Calculated properties

According to DFT-PBEsol, stishovite (SiO2) (P42/mnm) (at 7.5 GPa) (remark: without LO-TO splitting) has a highest Γ-point phonon frequency of 957 1/cm. In the lab, SiO2 (rutile (stishovite), P42/mnm) at ambient pressure shows a highest zone-centre phonon of 967 cm⁻¹ (Raman scattering).

At the PET-MAD-S 1.6 (machine-learned potential) level, Si₅Sn (R32, no. 155) (remark: without LO-TO splitting) shows a highest Γ-point phonon frequency of 270 1/cm.

According to DFT-PBE, Co₂IrTa (P4/mmm, no. 123) (remark: without LO-TO splitting) has a highest Γ-point phonon frequency of 236 1/cm.

At the PET-OMAD-S (machine-learned potential) level, Al₃NiIrRu (P4mm, no. 99) (remark: without LO-TO splitting) shows a highest Γ-point phonon frequency of 398 1/cm.

At the DFT-r2SCAN level, Al₂RhTa (P4/mmm, no. 123) (remark: without LO-TO splitting) shows a highest Γ-point phonon frequency of 366 1/cm.

According to PET-OMAD-S (machine-learned potential), hcp Mg (P63/mmc) (+4.5% biaxial strain in the (10-10) plane) (remark: without LO-TO splitting) has a highest Γ-point phonon frequency of 207 1/cm. In the lab, unstrained Mg (hcp, P63/mmc) shows a highest zone-centre phonon of 7.23 THz (290 K, Γ3+ mode, from force-constant fit to measured phonon data).

At the DFT-PBEsol level, VTaN (P3m1, no. 156) (remark: without LO-TO splitting) shows a highest Γ-point phonon frequency of 590 1/cm.

At the DFT-PBEsol level, KTaO3 (Pm-3m) (at 20 GPa) (remark: without LO-TO splitting) shows a highest Γ-point phonon frequency of 662 1/cm. Measurements on KTaO3 (cubic perovskite, Pm-3m) at ambient pressure find a highest zone-centre phonon of 838 cm⁻¹ (295 K, infrared reflectance).

At the SevenNet-l3i5 (machine-learned potential) level, Cu3Au-type Cu₃Pt (+0.75% equibiaxial strain in (111)) (remark: without LO-TO splitting) shows a highest Γ-point phonon frequency of 220 1/cm.

According to DFT-PBE, Ir₃Si (Pm3̄m, no. 221) (remark: without LO-TO splitting) has a highest Γ-point phonon frequency of 214 1/cm.

At the DFT-PBEsol level, MoW₂N₃ (P6̄m2, no. 187) (remark: without LO-TO splitting) shows a highest Γ-point phonon frequency of 502 1/cm.

According to DFT-PBEsol, PtK₂Br₄ (P4/mmm, no. 123) (-2% equibiaxial strain in (001)) (remark: without LO-TO splitting) has a highest Γ-point phonon frequency of 239 1/cm. When unstrained PtK2Br4 (P4/mmm) is measured, the highest zone-centre phonon is 232 cm⁻¹ (vibrational spectroscopy).

At the PET-OMAD-S (machine-learned potential) level, Ga₂PdLi (Fm3̄m, no. 225) (remark: without LO-TO splitting) shows a highest Γ-point phonon frequency of 351 1/cm.

At the DFT-PBEsol level, yuanjiangite (SnAu) (remark: without LO-TO splitting) shows a highest Γ-point phonon frequency of 162 1/cm.

According to PET-MAD-S 1.6 (machine-learned potential), Al₂TaTi (P4/mmm, no. 123) (remark: without LO-TO splitting) has a highest Γ-point phonon frequency of 312 1/cm.

At the DFT-PBEsol level, rock-salt BaS (remark: without LO-TO splitting) shows a highest Γ-point phonon frequency of 147 1/cm. As measured, it has a highest zone-centre phonon of 150 cm⁻¹ (infrared reflection TO mode).

At the DFT-PBEsol level, TaNbMoC2 (R3m) (remark: without LO-TO splitting) shows a highest Γ-point phonon frequency of 642 1/cm.

At the PET-OMAD-S (machine-learned potential) level, chalcopyrite GaAgTe₂ (remark: without LO-TO splitting) shows a highest Γ-point phonon frequency of 199 1/cm.

According to PET-MAD-S 1.6+D3(BJ) (machine-learned potential), Mg₃Sb₂ (P3̄m1, no. 164) (uniaxial strain ∥ [112̄0]: -0.5%) (remark: without LO-TO splitting) has a highest Γ-point phonon frequency of 256 1/cm.

At the DFT-PBEsol level, 2H-AlAgO₂ (P = 4 GPa) (remark: without LO-TO splitting) shows a highest Γ-point phonon frequency of 801 1/cm. Experimentally, AlAgO2 (3-layer polytype, R-3m) at ambient pressure has a highest zone-centre phonon of 711 cm⁻¹ (powder, Raman).

At the DFT-PBEsol level, NbC (Fm3̄m, no. 225) (keeping the VC lattice) (remark: without LO-TO splitting) shows a highest Γ-point phonon frequency of 790 1/cm.

According to DFT-PBEsol, rock-salt ZnO (Fm3̄m, no. 225) (P = 3 GPa) (remark: without LO-TO splitting) has a highest Γ-point phonon frequency of 252 1/cm. In the lab, ZnO (P63mc) at ambient pressure shows a highest zone-centre phonon of 551.7 cm⁻¹ (single crystal, 10 K, inelastic neutron scattering).

According to DFT-PBEsol, Al₂AsSb (P4̄m2, no. 115) (-1% equibiaxial strain in (001)) (remark: without LO-TO splitting) has a highest Γ-point phonon frequency of 362 1/cm.

At the DFT-PBEsol level, ZnMgTe₂ (P4̄m2, no. 115) (+1% equibiaxial strain in (001)) (remark: without LO-TO splitting) shows a highest Γ-point phonon frequency of 269 1/cm.